Computed values

According to r2SCAN, W$_2$Y$_4$CaO$_{12}$ (C2/m) has a bulk modulus of 146 GPa.
At the r2SCAN level, Pb$_{15}$TlTe$_{16}$ (Im$\bar{3}$m) shows a bulk modulus of 41 GPa.
At the r²SCAN+rVV10 level, InBiRb$_2$S$_4$ (P2/c) shows a bulk modulus of 47 GPa.
According to r2SCAN, MgS (Cm) has a bulk modulus of 73 GPa. Experimentally, MgS (Fm-3m) has a bulk modulus of 78.9 GPa (powder, high-pressure equation of state).
According to r2SCAN, Zr2InSn3 (C2) has a bulk modulus of 93 GPa.
At the r2SCAN level, OsW$_2$N (P$\bar{6}$m2) shows a bulk modulus of 393 GPa.
At the r²SCAN+rVV10 level, ordered Mg$_{0.25}$Cd$_{0.75}$Te (Amm2) shows a bulk modulus of 42 GPa.
According to r2SCAN, Be3GaAlSi6O18 (P-31c) has a bulk modulus of 183 GPa.
At the PBEsol level, VSeS (Imma) shows a bulk modulus of 71 GPa.
At the r²SCAN+rVV10 level, CaBa$_2$Te$_3$ (P$\bar{3}$m1) shows a bulk modulus of 35 GPa.
At the r²SCAN+rVV10 level, TlNaF$_4$ (P4/mmm) shows a bulk modulus of 81 GPa.
According to r2SCAN, Zn$_5$Ta$_{17}$ (P2/m) has a bulk modulus of 170 GPa.